Within DFT (LDA), neutral V$_{\mathrm{Ga}}$ (next to 1 Ga and 3 S) in ordered GaSe$_{0.5}$S$_{0.5}$ in P-6m2 (32-atom cell) (remark: doubtful: the moment doesn't fit the electron count, so bands are partly filled on this k-mesh) is found to have a net magnetic moment of the simulation cell (spin only) of 0.555 μ_B and a maximum local spin moment of 0.067 μ_B.

As measured, NdMn2Si2 (I4/mmm) has an ordered moment of 2.83 μB (for Nd, 1.6 K, neutron diffraction). NdMn2Si2 in I4/mmm was studied in r2SCAN+rVV10, where its DOS within ~0.4 eV of E$_{F}$ equals 0.653 states/eV per atom, its degree of spin polarisation around E$_{F}$ equals -16.37 % and its maximum local spin moment equals 2.978 μ_B.

Within DFT-PBE, neutral In$_{\mathrm{Ga}}$ (site 1 of 2) in ordered In$_{0.5}$GaAl$_{0.5}$O$_{3}$ in R3 (40-atom cell) is found to have a theoretical widest band gap in the vicinity of the Fermi level of 2.672 eV and a theoretical energy separation between the highest filled and lowest empty states of 2.672 eV.

Within PBE+D3(BJ), ordered Ga$_{0.75}$Al$_{0.25}$As (010) in Cm (6.1 Å film) is found to have a conduction band minimum below the vacuum level of 4.63 eV.

Neutral Bi$_{\mathrm{Te}}$ (next to 3 Ge) in a sheet of GeBi$_{2}$Te$_{4}$ (under +1% of biaxial strain in its plane, 28-atom cell) was studied in hybrid DFT (HSE06) (remark: doubtful), where its net magnetic moment of the simulation cell (spin only) equals 1 μ_B.

Within DFT-PBE, Si$_{2}$CSn in R3m is found to have a lattice constant a of 3.722 Å, a cell parameter along the c axis of 18.39 Å, a ρ$_{calc}$ of 4.221 g/cc, a mean nearest-neighbor separation of 2.099 Å and an average bond length from Sn to its 3 closest atoms of 2.271 Å.

Within DFT-PBEsol, a neutral Hf-on-Ti antisite in Hf3TiN4 in Pm-3m (32-atom cell) is found to have a DOS within ~0.4 eV of E$_{F}$ of 0.325 states/eV per atom.

Within vdW-DF2, SnBiSbTe$_{4}$ in C2/m (remark: doubtful: the gap is so narrow that the bands may be inverted) is found to have a reciprocal of the direction-averaged inverse hole effective mass of 0.056 m0.

CsKPt4Se6 in R3m was studied in DFT (LDA) (remark: doubtful: it includes the strain energy of another functional's geometry), where its enthalpy of formation equals -0.62 eV atom⁻¹.

ordered Mg$_{0.75}$Zn$_{0.25}$F$_{2}$ in Immm was studied in PBEsol+D3(BJ) (remark: doubtful: it includes the strain energy of another functional's geometry), where its enthalpy of formation equals -3.23 eV atom⁻¹.

SnSi$_{2}$ (110) in I4$_{1}$/amd (3.5 Å film) was studied in DFT (LDA), where its DOS within ~0.2 eV of E$_{F}$ equals 0.546 states/eV per atom.

Within DFT-PBE, Ba3PbTi4O12 in I4mm (remark: doubtful) is found to have a reciprocal of the direction-averaged inverse hole effective mass of 1.373 m0.

Within DFT-PBEsol, Ni$_{3}$Al$_{4}$ (001) in C2/m (12.4 Å film) is found to have a mean nearest-neighbor separation of 2.413 Å, an extent of the slab's atomic coordinates along the surface normal of 10.97 Å and a shortest nearest-neighbor distance of 2.315 Å.

TaCo$_{2}$Ag in P4/mmm was studied in SCAN, where its DOS within ~0.4 eV of E$_{F}$ equals 0.373 states/eV per atom.

SnGeCSi$_{2}$ in Cm was studied in MS2 (remark: doubtful: it includes the strain energy of another functional's geometry), where its mixing energy relative to SnGe$_{2}$Si$_{2}$ and SnC$_{2}$Si$_{2}$ in the Cm structure equals 76.64 meV per atom.

As measured, TiN (Fm-3m) has a work function of 3.74 eV (approximate value). Within DFT-PBE, TiN (001) (8.5 Å film) is found to have a WF of 2.79 eV.